Simulation summary

* Mg₂Rh₃In (space group Cmmm), neutral missing In atom, 54-atom supercell: hybrid DFT (HSE06) density of states within about 0.4 eV of the Fermi energy 0.370 states/eV per atom
* Nb₂Pd₉Bi (space group P4/mmm): r²SCAN+SOC density of states within about 0.4 eV of the Fermi energy 0.662 states/eV per atom
* A15 Ti₃Au, Pb at the Au position, 1 out of 8: hybrid DFT (HSE06) density of states within about 0.4 eV of the Fermi energy 0.566 states/eV per atom
* La₂YGaN (space group P4/mmm), neutral missing N atom, 30-atom supercell: hybrid DFT (HSE06) density of states within about 0.4 eV of the Fermi energy 0.471 states/eV per atom
* Mo₁₂Ir₂PtAl (space group Pmm2): r²SCAN+D3(BJ)-ATM+SOC density of states within about 0.4 eV of the Fermi energy 0.844 states/eV per atom
* Al₄Ti₃C₆ (space group R3̄m), Hf at the Ti position (site 2 of 2), 1 out of 12: DFT (PBEsol) density of states within about 0.4 eV of the Fermi energy 0.173 states/eV per atom
* ZrNb₃Ta₂Au₄ (space group Amm2): r²SCAN+SOC density of states within about 0.4 eV of the Fermi energy 0.662 states/eV per atom
* Al₄N₂PAs (space group P3m1): DFT (PBEsol) density of states within about 0.4 eV of the Fermi energy 0.062 states/eV per atom
* Au₅Ag₂Cu (space group C2/m), neutral missing Au atom (next to 8 Au and 4 Cu), 32-atom supercell: DFT (r2SCAN) density of states within about 0.4 eV of the Fermi energy 0.268 states/eV per atom
* Ta5NbN3 (space group R3), neutral N vacancy, 36-atom cell: DFT (r2SCAN) density of states within about 0.4 eV of the Fermi energy 0.438 states/eV per atom
* Ca₅Cu₂Cd (space group Fmmm), Li at the Cd position, 1 out of 4: HSE03 density of states within about 0.4 eV of the Fermi energy 0.608 states/eV per atom
* CaMg₂La (space group Fm3̄m), neutral missing Ca atom, 32-atom supercell: DFT (PBEsol) density of states within about 0.4 eV of the Fermi energy 0.956 states/eV per atom
* YZrAs (space group P4/nmm), P at the As position, 1 out of 8: r²SCAN+rVV10 density of states within about 0.4 eV of the Fermi energy 0.722 states/eV per atom
* TiHfPt₂Se₈ (space group P2/m): rev-vdW-DF2 density of states within about 0.4 eV of the Fermi energy 0.340 states/eV per atom
* Pt₆Cu₅ (space group P1), Mn at the Cu position (site 4 of 5), 1 out of 15: DFT (r2SCAN) density of states within about 0.4 eV of the Fermi energy 0.661 states/eV per atom, electron spin polarization in an energy window around EF 1.10 %, cell spin magnetic moment 4.805 Bohr magnetons, largest single-site spin moment (m_max) 4.115 Bohr magnetons
* Ag₉Al₂Sn (space group P4/mmm): r²SCAN+SOC density of states within about 0.4 eV of the Fermi energy 0.283 states/eV per atom
* Ti₅Ta₃C₄ (space group R3m): DFT (PBEsol) density of states within about 0.4 eV of the Fermi energy 0.649 states/eV per atom
* NbRh (space group P4/mmm), Pd substituting for Rh, 25% Pd: TPSS density of states within about 0.4 eV of the Fermi energy 0.828 states/eV per atom
* Mg₄La₂AuAg (space group Amm2), Al at the Mg position (next to 2 Ag, 1 Au, 5 La and 4 Mg), 1 out of 16: DFT (r2SCAN) density of states within about 0.4 eV of the Fermi energy 0.590 states/eV per atom
* RhPtCu2 (space group P4/mmm), neutral Pt vacancy, 32-atom cell: r²SCAN+SOC density of states within about 0.4 eV of the Fermi energy 1.237 states/eV per atom
* CrIr7 (space group Fm-3m): OFR2 density of states within about 0.4 eV of the Fermi energy 0.835 states/eV per atom, electron spin polarization in an energy window around EF 14.73 %, largest single-site spin moment (m_max) 2.329 Bohr magnetons
* dinickel boride (Ni₂B) (space group I4/mcm), Ag at the Ni position, 1 out of 16: r²SCAN+rVV10 density of states within about 0.4 eV of the Fermi energy 0.578 states/eV per atom
* Pd₂AuZn (space group P4/mmm): DFT (r2SCAN) density of states within about 0.4 eV of the Fermi energy 0.251 states/eV per atom
* CoSi4 (space group P3121), neutral Co vacancy, 30-atom cell: HISS (remark: doubtful: the average over energy may be far from the value at the Fermi level itself, and can even change the other way) density of states within about 0.4 eV of the Fermi energy 0.202 states/eV per atom
* LaCoIr (space group Imma): OFR2 density of states within about 0.4 eV of the Fermi energy 1.156 states/eV per atom
* HfZr₄NbN₆ (space group P3m1): optB88-vdW density of states within about 0.4 eV of the Fermi energy 0.343 states/eV per atom
* FeAl (space group Pm-3m): r²SCAN-L density of states within about 0.4 eV of the Fermi energy 1.111 states/eV per atom, electron spin polarization in an energy window around EF -70.95 %, largest single-site spin moment (m_max) 0.733 Bohr magnetons [measured: ordered moment = 0 μB (for Fe)]
* Sc₅AuAl₄ (space group P4/mmm): DFT (PBEsol) density of states within about 0.4 eV of the Fermi energy 0.683 states/eV per atom
* MgY3Sc3Se8 (space group R-3m), neutral H interstitial, 30-atom cell: hybrid DFT (HSE06) density of states within about 0.4 eV of the Fermi energy 0.246 states/eV per atom
* Fe4SiGe3 (space group Im-3m): DFT (PBEsol) density of states within about 0.4 eV of the Fermi energy 0.591 states/eV per atom, isotropic shear modulus μ (Hill approximation) 69.98 GPa, Young's modulus (Voigt–Reuss–Hill average) 190.0 GPa, maximum phonon frequency at Γ (simulation cell) 324.3 1/cm, formation energy referenced to the Pm3̄m phases of FeSi and FeGe 25.24 meV atom⁻¹, Hill-averaged Poisson ratio 0.357
* HgFeC₄N₄S₄ (space group I4̄), B at the C position, 12.5% B doping: DFT (PBEsol) density of states within about 0.4 eV of the Fermi energy 0.186 states/eV per atom, electron spin polarization in an energy window around EF -99.01 %, cell spin magnetic moment 9 Bohr magnetons, largest single-site spin moment (m_max) 3.311 Bohr magnetons
* CaLa₂SbN (space group P4/mmm): GAM density of states within about 0.4 eV of the Fermi energy 1.005 states/eV per atom